With r2SCAN meta-GGA, we obtain for Cd substituting for Na (5-fold site) in Na2MnP2O7 (P-1) (1 in 8) a largest spin moment on one atom of 4.424 μB.
With r²SCAN+D4, we obtain for a neutral indium self-interstitial (Inᵢ) in In₂NP (No. 25) (24-atom cell, chemical potentials of the pure elements) (remark: doubtful: it includes the strain energy of another functional's geometry) a formation energy of 3.49 eV.
Calculations on Ru₂V₅(100) (No. 12) (9.3 Å thick) with optB88-vdW yield a density of states within about 0.2 eV of the Fermi level of 1.082 states/eV per atom.
Calculations on Zn₂PdTi(110) (No. 216) (6.5 Å thick) with HSE06 hybrid DFT (remark: doubtful: it includes the strain energy of another functional's geometry) yield a surface energy of 1.61 J/m².
With HISS, we obtain for V₃Se₄ (No. 12) (remark: not the ground state) a calculated band gap of 0.00 eV.
With DFT (PBEsol), we obtain for orthorhombic gadolinium indate(001) (8.3 Å thick) a mean distance to the nearest neighbour of 2.147 Å, a distance between the film's outermost nuclei of 7.190 Å and a shortest distance between two atoms of 2.085 Å.
With rev-vdW-DF2, we obtain for 1T-stannic selenide (No. 164) a volume of 26.3 Å³ per atom. As measured, SnSe2 (P-3m1) has a volume of 25.64 Å³/atom (diffraction).
Calculations on a neutral nickel-on-silver antisite (Ni_Ag) in Al₄AgNi₂Co (No. 123) (32-atom cell, chemical potentials of the pure elements) with r²SCAN+rVV10 yield a formation energy of -1.32 eV.
With HSE06 hybrid DFT, we obtain for AuZr₂C(001) (No. 63) (7.0 Å thick) a calculated band gap of 0.00 eV.
Calculations on güggenite (Cu₂MgO₃) with r²SCAN+D4 yield a density of states within about 0.4 eV of the Fermi level of 0.345 states/eV per atom.
With r²SCAN+D3(BJ), we obtain for barium zinc oxide(100) (No. 33) (9.5 Å thick) a surface energy of 0.66 J/m².
With r2SCAN meta-GGA, we obtain for SnZnAu₂Sr(100) (No. 119) (8.8 Å thick) a surface energy of 0.79 J/m².
With r²SCAN+D3(BJ), we obtain for an atomically thin sheet of TaZrHfS₆ (No. 8) (2L) a mean distance to the nearest neighbour of 2.496 Å, a height between the outermost atoms of 8.886 Å and a mean spacing of the layers of 5.901 Å.
With DSH, we obtain for thallium incorporated on the indium sublattice (Tl_In) (site 1 of 2) in Al₂GaIn₃Sb₆ (No. 3) (site fraction 1/6) a calculated widest gap near the Fermi level of 0.773 eV and a calculated gap between filled and empty levels of 0.773 eV.
With HSE06 hybrid DFT, we obtain for AlGaCu₂S₄ (No. 121) a calculated widest gap near the Fermi level of 2.207 eV and a calculated gap between filled and empty levels of 2.207 eV.
Calculations on Mg substituting for Ca in Ca2Rh3Pt (R-3m) (1 in 8) with optB88-vdW yield a density of states within about 0.4 eV of the Fermi level of 0.829 states/eV per atom.